DFT results

At the vdW-DF2 level, phenakite (Be2O4Si) shows a C33 of 370 GPa, a C44 of 87.8 GPa and a C66 of 91.6 GPa. As measured, Be2O4Si (R-3) has a C33 of 391 GPa and a C44 of 91.4 GPa.
At the r²SCAN+D3 level, Al6Ca4O16W (I-43m) (remark: D3 may have made this false) shows a C33 of 115 GPa, a C44 of 56.6 GPa and a C66 of 56.6 GPa.
According to vdW-DF3-opt2, Mg2Si (Fm-3m) has a C33 of 117 GPa, a C44 of 45.7 GPa and a C66 of 45.7 GPa. Experimentally, it has a C44 of 46 GPa.
At the HSE06+D3 level, NaCl-type IRb shows a C33 of 35.8 GPa, a C44 of 2.3 GPa and a C66 of 2.3 GPa. As measured, it has a C44 of 2.81 GPa (single crystal, 240 K).
According to r²SCAN+rVV10, cubic Laves phase LaAl2 (Fd-3m) has a C33 of 150 GPa, a C44 of 43.7 GPa and a C66 of 43.7 GPa.
At the HSE06+D3 level, stibnite Sb2S3 (Pnma) shows a C33 of 62.9 GPa, a C44 of 40.2 GPa and a C66 of 13.7 GPa.
At the MS2 level, BaV2O6·H2O (P212121) shows a C33 of 34.7 GPa, a C44 of 12.9 GPa and a C66 of 25.8 GPa.
At the optB86b-vdW level, calcite-type CO3Zn shows a C33 of 153 GPa, a C44 of 42.7 GPa and a C66 of 69.8 GPa.